[DFT (PBE)] Al6Se7 [P21/m], -1% biaxial strain in the (100) plane: volume per atom = 21 Å³ per atom
[DFT (PBEsol)] TiN (titanium mononitride): volume per atom = 9 Å³ per atom [measured: volume 9.51 Å³/atom (diffraction)]
[DFT-LDA] LaPd2Ge2 [I4/mmm], at 8 GPa: volume per atom = 18 Å³ per atom
[SCAN] PbSn4Se5 [I4/mmm], uniaxially strained by +2.25% along [100]: volume per atom = 28 Å³ per atom